Experimentally, CuAlO2 (P63/mmc) has a volume of 9.99 Å³/atom (diffraction). r2SCAN+U+rVV10 predicts that 2H-CuAlO2 has a volume of 9.8 Å³ per atom. r²SCAN gives Bi5Ru2O12 [C2/m, No. 12] a volume of 14.4 Å³ per atom.